Benchmark for PrRuSi2 (P21/m)

Volume. Calculations give 17.85 Å³/atom with GGA-PBEsol, 18.7 Å³/atom with r²SCAN, 18.87 Å³/atom with GGA-PBE and 18.82 Å³/atom with SevenNet-0 (machine-learned potential). Experiment gives 18.32 Å³/atom (diffraction).